{"compound": "perovskite potassium cobalt trifluoride", "method": "r2SCANh", "remark": "the highest polar mode's", "TO phonon at Γ [cm⁻¹]": 222}
{"compound": "zircon-type yttrium arsenate", "method": "vdW-DF-cx", "volume [Å³/atom]": 13.1, "lab value": "volume 12.40 Å³/atom (diffraction)"}
{"compound": "cubic perovskite BZO", "method": "PBE", "formation energy [eV/atom]": -3.28, "lab value": "formation enthalpy -1779.5 kJ/mol (298 K)"}
{"compound": "hexagonal cadmium selenide", "method": "revTPSS", "lattice constant a [Å]": 4.351, "lattice constant c [Å]": 7.070, "lab value": "a = 6.05 Å"}
{"compound": "KPb2Cl5", "space_group": "P21/c", "method": "revTPSS", "remark": "it relaxed far from the starting structure", "formation energy [eV/atom]": -1.40}
{"compound": "orthorhombic GeS2", "space_group": "Fdd2", "method": "rVV10", "formation energy [eV/atom]": -0.31, "lab value": "GeS2 (P21/c): formation enthalpy -125 kJ/mol (at 298 K, by fluorine bomb calorimetry)"}
{"compound": "NaNO2 (sodium nitrite)", "space_group": "Imm2", "method": "SCAN", "formation energy [eV/atom]": -0.94, "lab value": "formation enthalpy -358.7 kJ/mol (298 K)"}
{"compound": "stannite CZTSe", "method": "r2SCAN", "lattice constant c [Å]": 11.411, "lab value": "a = 5.688, c = 11.341 Å (stannite, 300 K)"}
{"compound": "KLuW2O8", "space_group": "C2/c", "method": "PBE+U", "remark": "the highest of several in any direction", "LO phonon at Γ [cm⁻¹]": 904}
{"compound": "Cs2TlAgBr6", "space_group": "Fm-3m", "method": "HSEsol", "computed band gap [eV]": 0.00, "lab value": "band gap 0.95 eV"}
{"compound": "SiI4 (tetraiodosilane)", "space_group": "Pa-3", "method": "optB88-vdW", "formation energy [eV/atom]": -0.32, "lab value": "formation enthalpy -189.5 kJ/mol (298 K)"}
{"compound": "ZrCl3 (zirconium trichloride)", "space_group": "P6_3/mcm", "method": "vdW-DF-cx", "spin moment of Zr [μB]": 0.00}